CaLu2O4 [Pnma, no. 62] by an estimate of Ce³⁺'s light (PBEsol ΔSCF and a learned potential's force constants, scaled to measurement) → estimated Ce³⁺ 5d→4f emission energy 2.38 eV
Ca2N8Si5 [Pmn21, no. 31] by an estimate of Ce³⁺'s light (r2SCAN+U ΔSCF and a learned potential's force constants, scaled to measurement) → estimated Ce³⁺ 5d→4f emission energy 2.46 eV